Zn4NaAs3 (R-3m, rhombohedral) was studied in r2SCAN, where its volume equals 20 Å³/atom. When it is measured, the volume is 20.61 Å³/atom (200 K, diffraction). Within r2SCAN+rVV10, Rb2NaScI6 (Fm-3m) is found to have a hole mass in the heaviest direction of 1.19 mₑ, a holes' distance to the next band at their edge of 0.00 eV, an electrons' least distance to the next band, among the states near their edge of 0.00 eV, a holes' least distance to the next band, among the states near their edge of 0.00 eV, a distance from the electrons' edge to the other spin's of 0.00 eV and a distance from the holes' edge to the other spin's of 0.00 eV. half-Heusler PtMgSb (wavelength: 633, thickness: 10) was studied in PBEsol, from the optical spectrum, where its plasma energy of the free electrons equals 6.11 eV. Cu2Ba (Cmcm, orthorhombic) was studied in r2SCAN, where its formation energy equals 0.1 eV/atom. Within vdW-DF-cx, SnPbS2 (Pmc21, orthorhombic) is found to have a volume of 25 Å³/atom. Ba2MgMoO6 (Fm-3m) was studied in HSE06, where its volume equals 13 Å³/atom. Within r2SCAN, TaS (P63/mmc, hexagonal) is found to have a density of 11.57 g/cm³, an energy above competing phases of 252 meV/atom, a cohesive energy of 6.25 eV/atom and a states at Fermi level of 0.57 per eV per atom. In experiments on TaS (phase not stated), the density is 9.2 g/cm³. SrLi2Ge2 (I4/mmm, tetragonal) was studied in PBEsol, where its formation energy equals -0.5 eV/atom. GaPd2Si (Fm-3m, cubic) was studied in r2SCAN, where its theoretical band gap equals 0.0 eV. MoNb2Ge (Ama2, orthorhombic) was studied in anisotropic Eliashberg theory in r2SCAN, where its superconducting temperature by anisotropic Eliashberg theory in r2SCAN equals 1.4 K. TcNb3Cs2O12 (P21, monoclinic) was studied in r2SCAN, where its formation energy equals -2.5 eV/atom. Within HSE06, α-PtO2 (P-3m1) is found to have a theoretical least direct gap of 3.61 eV. Within r2SCAN, OsV2Li (Fm-3m, cubic) is found to have a largest atomic moment of 1.33 μB, a magnetisation of 0.00 T, a size of the spin polarisation at Fermi level of 0.0 % and a lead of parallel spins over the best other order of -21.1 meV per magnetic atom. stannite CdCu2SiTe4 (I-42m, tetragonal) was studied in HSE06, where its theoretical least direct gap equals 1.28 eV. Within r2SCAN, BaZnInPb2 (I4mm) is found to have a formation energy of -0.4 eV/atom. K2MgC2O6 (R-3m, rhombohedral) was studied in r2SCAN, where its density equals 2.80 g/cm³, its energy above competing phases equals -12 meV/atom and its cohesive energy equals 5.30 eV/atom. When it is measured, the density is 2.671 g/cm³ (single crystal). AlCuLu (P-62m, hexagonal) was studied in r2SCAN, for the best-conducting or the mean polarisation, where its energy of the lowest plasmon for the best-conducting or the mean polarisation equals 15.00 eV. Al3AcS6 (R3, rhombohedral) was studied in r2SCAN, where its formation energy equals -1.6 eV/atom. NiHf2P (Amm2, orthorhombic) was studied in PBEsol, where its formation energy equals -1.0 eV/atom. Within r2SCAN+rVV10, CuHfSi2 (P4/nmm, tetragonal) is found to have a share of sunlight that a flat surface absorbs of 44 %, a plasmonic quality −ε1/ε2 at 633 nm of 0.00 and a reflectance at 633 nm of 56 %. Within r2SCAN, Ti3LiN4 (I4/mmm, tetragonal) is found to have a volume of 9 Å³/atom. BiSCl (Pnma, orthorhombic) was studied in HSE06, where its theoretical least direct gap equals 2.62 eV. As measured, BiSCl (Pnma) has a band gap of 1.9 eV (powder). Within r2SCAN, BaN3Cl (P21/m, monoclinic) is found to have a share of the lattice thermal conductivity that is tunnelling between modes in r2SCAN at 300 K of 12 %, a ratio of the best direction's lattice thermal conductivity to the worst's at 300 K by the Boltzmann equation in r2SCAN of 1.65, a lattice thermal conductivity in its worst direction at 300 K by the Boltzmann equation in r2SCAN of 1.38 W/(m K), a mean width of the phonons, as a share of their frequency, in r2SCAN at 300 K of 5.7 %, a lattice thermal conductivity in its best direction at 300 K by the Boltzmann equation in r2SCAN of 2.28 W/(m K) and a free path beyond which half of the heat is carried at 300 K by the Boltzmann equation in r2SCAN of 13.0 nm. SrMg2Ag (Cmcm) (wavelength: 300, thickness: 10) was studied in PBE, where its chroma C* equals 5, its share of sunlight that a flat surface absorbs equals 26 %, its share of daylight that a film 10 nm thick passes equals 27 % and its width of the hyperbolic range of photon energy equals 0.00 eV.